Simulation summary

Crystal; Space group; System; Functional; Remark; Result; measured
thortveitite (Sc2Si2O7); C2/m; -; rigid-ion Morse (force field); -; volume 12 Å³ per atom; volume = 11.47 Å³/atom (diffraction)
La2PtSi3; Pmm2; -; DFT-PBEsol; -; volume 21 Å³ per atom; -
K₂O₆RuTi; Fm3̄m, No. 225; -; OFR2; -; near-Fermi-level density of states (DOS, window half-width ≈ 0.2 eV) 0.457 states/eV per atom; -
ZrTiGe2O8; I-4; -; DFT (LDA); -; mixing energy relative to ZrGeO₄ and TiGeO₄ in the I41/a structure 16.50 meV atom⁻¹; -
yttrium oxide fluoride (YOF); Pnma, No. 62; -; PET-OMAD-S (machine-learned potential); -; incompressibility 96 GPa; -
ferric niobate (FeNbO₄); Pnc2, No. 30; -; evGW@r2SCAN; not the ground state; calculated E_g 4.4 eV; FeNbO4 (alloy, Pbcn): band gap = 2.08 eV (photoelectrochemical spectral response)
BeCdSeTe; I2₁2₁2₁, No. 24; -; DFT-r2SCAN; -; incompressibility 56 GPa; -
In2GaAs2Sb; P3m1; +0.8% uniaxial strain along [0001]; TM; doubtful: the cell isn't fully relaxed; "near-Fermi-level density of states (DOS, window half-width ≈ 0.2 eV) 0.056 states/eV per atom; E_strain 0.439 meV atom⁻¹; σ (uniaxial, tension positive) 0.716 GPa"; -
Lu₆P₃Se₂Te; C2/m, No. 12; -; PET-MAD-S 1.6 (machine-learned potential); -; E_f -1.8 eV per atom; -
PbZn5S4Te2; Cm; -; DFT-r2SCAN; -; volume 24 Å³ per atom; -
15R-zinc(II) sulfide; R3m, No. 160; -4.5% uniaxial strain along [1-100]; DFT-r2SCAN; -; static dielectric constant κ 8; unstrained ZnS (phase not stated): static permittivity = 8.3 (bulk value)
ordered In₀.₈Al₀.₂P₀.₄Sb₀.₆; R3m, No. 160; -; DFT-r2SCAN; -; volume 30 Å³ per atom; -
magnesium thioaluminate (MgAl₂S₄); P4̄2m, No. 111; -; DFT-HSE06; -; calculated E_g 4.1 eV; MgAl2S4 (Pnma): band gap = 4.14 eV (single crystal, 300 K, optical energy gap)
A15 trivanadium silicide; -; +1.6% uniaxial strain along [111]; rev-vdW-DF2; -; volume 13 Å³ per atom; unstrained V3Si (Pm-3n): volume = 13.24 Å³/atom (diffraction)
O₆SbTeTl; P312, No. 149; -; DFT-r2SCAN; -; "frequency of the lowest Γ-point optical mode (negative values denote imaginary frequencies) 46.27 1/cm; ε_∞ (isotropic average) 3.508; zero-frequency electronic refractive index (directional average) 1.873"; -
CoCu₄FeTa₂; Cmmm, No. 65; -; DFT-r2SCAN; without LO-TO splitting; highest-frequency Γ mode without LO–TO splitting 256 1/cm; -